First-principles data

According to GGA-PBE, wurtzite AlAs (P63mc) has an elastic modulus C33 of 141.3 GPa and an elastic modulus C44 of 31.70 GPa.
At the r²SCAN level, a 2D slab of SbGaSe₂Te (under an in-plane biaxial strain of +0.5%) (remark: doubtful) shows an EA of 4.3 eV.
According to GW (G0W0 from PBE), litharge (lead(II) oxide) has a theoretical E_gap of 1.8 eV. In experiments on it, the band gap is 1.96 eV (α, direct).
At the PBE+D3(BJ) level, beta-hafnium nitride chloride (under biaxial strain of +1.6% in the (0001) plane) shows a strain perpendicular to the (0001) plane of -1.185 %.
At the GGA-PBEsol level, Ta2Nb2CN3 (Cm) (+3% uniaxial strain along [100], other dimensions held) shows a theoretical E_gap of 0.0 eV.
At the GGA-PBE level, Na3WN3 (Cc) (+1% biaxial strain in the (010) plane) shows a d_max from Na to its first coordination shell of 2.832 Å and a strain perpendicular to the (010) plane of -0.926 %.
At the LDA level, tetragonal lead tin oxide (PbSnO₂) (P4mm) ([110] axis strained by +1.5%, remaining dimensions unchanged) (remark: doubtful) shows a hole eff. mass (directional harmonic avg.) of 2.461 m₀.
According to r²SCAN, SnGeSiO6 (P2) has an average electron effective mass of 0.50 m₀.
At the GGA-PBEsol level, trigonal titanium niobium molybdenum nitride (TiNb₂MoN₄) (P3m1) (under biaxial strain of -0.5% in the (112̄0) plane) shows an atomic volume of 10 Å3/atom.
At the SevenNet-l3i5 (machine-learned potential) level, tetragonal iridium zinc carbide (Ir₂ZnC₂) (I4/mmm) (remark: doubtful: it relaxed to a cell whose proportions differ from the given one's by over 8%) shows an atomic volume of 12 Å3/atom.
At the MACE-MPA-0 (machine-learned potential) level, tetragonal strontium lanthanum scandium oxide (SrLaScO₄) (I4mm) shows a lowest ω_opt(Γ) (< 0 if imaginary) of -76.88 cm-1.
According to GGA-PBEsol, trigonal SiGe (P3m1) has an atomic volume of 21 Å3/atom.
According to PBE+D3(BJ), rhombohedral MgAl₂S₂Se₂ (R3̄m) (under biaxial strain of -2.4% in the (0001) plane) has a hole eff. mass (directional harmonic avg.) of 0.890 m₀, a strain energy of 10.57 meV atom⁻¹ and an average in-plane stress (tensile positive) of -3.271 GPa.
According to GGA-PBEsol, CuInSe2 (Amm2) has an atomic volume of 25 Å3/atom. Experimentally, CuInSe2 (I-42d) has a volume of 24.29 Å³/atom (diffraction).
At the PBE+D3(BJ) level, hexagonal intermetallic La₅Sn₃ (P6₃/mcm) shows a DOS within ~0.4 eV of E_F of 1.070 states/eV per atom.
According to GW (G0W0 from PBE), h-boron nitride (-0.8% strain applied along the [11̄00] axis) has a theoretical direct band gap of 5.143 eV. In experiments on BN (hexagonal (layered), P63/mmc), the smallest direct gap is 6.42 eV (film, 300 K, photocurrent excitation spectroscopy).